Benchmark for ZrIrSn (P-62c)

Lattice constant c
- calculated, rVV10: 7.44 Å
- calculated, r²SCAN: 7.403 Å
- calculated, HSE06+D3: 7.213 Å
- calculated, PBEsol: 7.299 Å
- calculated, r²SCANh: 7.386 Å
- calculated, vdW-DF-cx: 7.305 Å
- calculated, vdW-DF3-opt2: 7.341 Å
- calculated, PBE0: 7.344 Å
- calculated, LDA: 7.247 Å
- calculated, rev-vdW-DF2: 7.349 Å
- calculated, OFR2: 7.364 Å
- calculated, SCAN: 7.399 Å
- calculated, HSE06: 7.349 Å
- calculated, PBE: 7.401 Å
- experiment: 7.322 Å (single crystal, single-crystal X-ray diffraction)

Lattice constant a
- calculated, PBE+D3: 7.334 Å
- calculated, vdW-DF2: 7.564 Å
- calculated, PBE: 7.391 Å
- calculated, r²SCAN+D3: 7.316 Å
- calculated, BLYP: 7.479 Å
- calculated, HSE06: 7.326 Å
- calculated, LAK: 7.417 Å
- calculated, optB88-vdW: 7.387 Å
- calculated, vdW-DF3-opt2: 7.352 Å
- calculated, r²SCAN: 7.344 Å
- calculated, LDA: 7.266 Å
- calculated, PBEsol: 7.315 Å
- calculated, PBE0: 7.328 Å
- calculated, revPBE: 7.421 Å
- experiment: 7.321 Å (single crystal, single-crystal X-ray diffraction)